{"formula": "PbO", "sg": "Aem2", "xc": "HSE", "optical permittivity ε_opt": 6.35, "refraction index": 2.52, "optical birefringence": 0.214, "optical reflectivity at photon energies below Eg": 0.186, "electronic part of the polarisability (αel) [Å³ per formula unit]": 5.72, "measured": "PbO (massicot, Pbcm): size of the birefringence = 0.2 (at 671 nm, greatest minus least index, Li light); PbO (phase not stated): refractive index = 2.51 (at 590 nm)"}
{"formula": "Ca3ReO6", "sg": "P21/c", "xc": "PBEsol+U", "optical permittivity ε_opt": 6.58, "ε_ionic": 17.8, "refraction index": 2.57, "optical birefringence": 0.491, "optical reflectivity at photon energies below Eg": 0.193, "electronic part of the polarisability (αel) [Å³ per formula unit]": 19.6}
{"formula": "Bi2Se3", "sg": "P21/m", "xc": "r2SCAN and r2SCAN+rVV10", "optical permittivity ε_opt": 13.1, "ε_ionic": 39.2, "refraction index": 3.62, "optical birefringence": 0.636, "optical reflectivity at photon energies below Eg": 0.322, "electronic part of the polarisability (αel) [Å³ per formula unit]": 29.5, "measured": "Bi2Se3 (R-3m): electronic permittivity = 29 (single crystal, in the basal plane, infrared optics)"}
{"formula": "Ag2GeTeO6", "sg": "R3", "xc": "HSE", "optical permittivity ε_opt": 3.94, "refraction index": 1.98, "optical birefringence": 0.023, "optical reflectivity at photon energies below Eg": 0.109, "electronic part of the polarisability (αel) [Å³ per formula unit]": 15.2}
{"formula": "BaZrGe2O7", "sg": "C2", "xc": "HSE", "optical permittivity ε_opt": 3.36, "refraction index": 1.83, "optical birefringence": 0.052, "optical reflectivity at photon energies below Eg": 0.087, "electronic part of the polarisability (αel) [Å³ per formula unit]": 16.8}
{"formula": "KCu2(SO4)2(OH)2", "sg": "C2/m", "xc": "HSE", "optical permittivity ε_opt": 3.28, "refraction index": 1.81, "optical birefringence": 0.262, "optical reflectivity at photon energies below Eg": 0.083, "electronic part of the polarisability (αel) [Å³ per formula unit]": 20.0}
{"formula": "monoclinic Sb2AsS2", "sg": "C2/m", "xc": "r2SCAN and r2SCAN+rVV10", "optical permittivity ε_opt": 14.7, "ε_ionic": 72.3, "refraction index": 3.83, "optical birefringence": 0.441, "optical reflectivity at photon energies below Eg": 0.343, "electronic part of the polarisability (αel) [Å³ per formula unit]": 24.0}
{"formula": "orthorhombic Sc2W3O12", "xc": "HSE", "optical permittivity ε_opt": 2.84, "refraction index": 1.69, "optical birefringence": 0.026, "optical reflectivity at photon energies below Eg": 0.065, "electronic part of the polarisability (αel) [Å³ per formula unit]": 28.4}
{"formula": "apatite-type Ba5Mn3O12F", "xc": "r2SCAN+U and HSE06", "optical permittivity ε_opt": 3.31, "ε_ionic": 8.19, "refraction index": 1.82, "optical birefringence": 0.017, "optical reflectivity at photon energies below Eg": 0.084, "electronic part of the polarisability (αel) [Å³ per formula unit]": 38.1}
{"formula": "tetragonal NaMgSb (sodium magnesium antimonide)", "sg": "P4/nmm", "xc": "r2SCAN and r2SCAN+rVV10", "optical permittivity ε_opt": 7.66, "ε_ionic": 7.13, "refraction index": 2.77, "optical birefringence": 0.280, "optical reflectivity at photon energies below Eg": 0.220, "electronic part of the polarisability (αel) [Å³ per formula unit]": 13.4}
{"formula": "triclinic Mg2InMoO6 (magnesium indium molybdenum oxide)", "sg": "P1", "xc": "HSE", "optical permittivity ε_opt": 4.38, "refraction index": 2.09, "optical birefringence": 0.037, "optical reflectivity at photon energies below Eg": 0.125, "electronic part of the polarisability (αel) [Å³ per formula unit]": 14.1}
{"formula": "monoclinic C2H3MnN9O", "sg": "P21/c", "xc": "r2SCAN+rVV10 and HSE06", "optical permittivity ε_opt": 3.00, "ε_ionic": 1.79, "refraction index": 1.73, "optical birefringence": 0.285, "optical reflectivity at photon energies below Eg": 0.072, "electronic part of the polarisability (αel) [Å³ per formula unit]": 14.9}